Calculations on trigonal AlInO6W (P312, no. 149) (-1% biaxial strain in the (10-10) plane) with GGA-PBEsol yield a theoretical minimum direct band gap of 2.579 eV. With B3PW91, we obtain for 2H-AgAlO2 a theoretical minimum direct band gap of 4.425 eV. Calculations on trigonal Se (at 4 GPa) with HSE06+D3(BJ) yield a theoretical minimum direct band gap of 1.041 eV. When Se (P3221) at ambient pressure is measured, the smallest direct gap is 1.95 eV (at an unstated temperature). With DD-r2SCANH, we obtain for tetragonal Bi2BrLaO4 (P4/mmm, no. 123) (+1.6% uniaxial strain along [100]) a theoretical minimum direct band gap of 3.327 eV. Calculations on stannite-type CdCu2SiTe4 (-2% uniaxial strain along [100]) with sX-LDA yield a theoretical minimum direct band gap of 1.272 eV. Calculations on HfSi2C3 (Pmm2) with GGA-PBEsol yield a theoretical minimum direct band gap of 0.861 eV. Calculations on tetragonal ordered In0.4Al0.6As (I-4m2, no. 119) (at 4 GPa) with r²SCAN yield a theoretical minimum direct band gap of 1.672 eV. Calculations on trigonal AgGaHP (P3m1, no. 156) (on the lattice of KGaPH) with evGW@r2SCAN yield a theoretical minimum direct band gap of 1.671 eV.